Computed values

Al5 Ge1 H18 (C2, No. 5), two solute atoms far from each other by DFT (PBE) → calculated widest DOS gap near the Fermi level E_F 1.162 eV, calculated E_gap (HOMO-LUMO) 1.162 eV
anatase hafnium oxide, neutral vacancy on the Hf sublattice, 30-atom supercell by DFT (PBEsol) → calculated widest DOS gap near the Fermi level E_F 3.891 eV, calculated E_gap (HOMO-LUMO) 0.199 eV [lab value: undoped HfO2 (monoclinic, P21/c): band gap 5.31 eV (powder, 300 K, diffuse reflectance)]
As1 Cd2 P1 Sr1 (P4mm, No. 99) by DFT (PBEsol) → calculated widest DOS gap near the Fermi level E_F 0.652 eV, calculated E_gap (HOMO-LUMO) 0.652 eV
ordered WS1.75Se0.25 (P3m1, No. 156), S-site Cl (site 2 of 7), 3.57% Cl doping by HSEsol → calculated widest DOS gap near the Fermi level E_F 0.411 eV, calculated E_gap (HOMO-LUMO) 0.000 eV, largest single-site spin moment (m_max) 0.208 Bohr magnetons
Li2HfMoO6 (lithium hafnium molybdenum oxide) (R3, No. 146) by DFT (PBEsol) → calculated widest DOS gap near the Fermi level E_F 2.500 eV, calculated E_gap (HOMO-LUMO) 2.500 eV
sodium ferrate(IV) (Na4FeO4) (P-1, No. 2) by PBE0 → calculated widest DOS gap near the Fermi level E_F 2.912 eV, calculated E_gap (HOMO-LUMO) 2.912 eV, largest single-site spin moment (m_max) 2.969 Bohr magnetons [lab value: ordered moment 3.36 μB (for Fe, give or take 0.12, at 2 K, by neutron diffraction, on a powder)]
ZrSnO4 (P-3m1) by HSEsol → calculated widest DOS gap near the Fermi level E_F 3.547 eV, calculated E_gap (HOMO-LUMO) 3.547 eV
ordered W0.25Mo0.75S2 (P1, No. 1) by GFN1-xTB (tight binding) (remark: doubtful: it relaxed to a cell whose proportions differ from the given one's by over 8%) → calculated widest DOS gap near the Fermi level E_F 1.029 eV, calculated E_gap (HOMO-LUMO) 1.029 eV
tetragonal lithium metaborate by DFT (PBEsol) → calculated widest DOS gap near the Fermi level E_F 7.133 eV, calculated E_gap (HOMO-LUMO) 7.133 eV [lab value: LiBO2 (P21/c): optical gap 7.56 eV (vacuum-UV transmission cutoff)]
ordered MoS1.5Se0.5 (Pmn21, No. 31) by hybrid DFT (HSE06) → calculated widest DOS gap near the Fermi level E_F 1.246 eV, calculated E_gap (HOMO-LUMO) 1.246 eV [lab value: MoS1.5Se0.5 (alloy, P63/mmc): optical gap 1.79 eV (1 layer, photoluminescence)]
ordered Sb2Te2.5Se0.5 (P1, No. 1) by PBE0@PBE → calculated widest DOS gap near the Fermi level E_F 0.810 eV, calculated E_gap (HOMO-LUMO) 0.810 eV
KPd2O3 (potassium palladium oxide) (R-3m, No. 166), neutral vacancy on the K sublattice, 24-atom supercell by DFT-LDA → calculated widest DOS gap near the Fermi level E_F 0.569 eV, calculated E_gap (HOMO-LUMO) 0.000 eV